C2P4O4S4F4 (P2/c): calculated and measured properties

### Volume
| source | value | notes |
|---|---|---|
| lab | 18.42 Å³/atom | 178 K, diffraction |
| r2SCAN+rVV10 | 17.78 Å³/atom | calculated |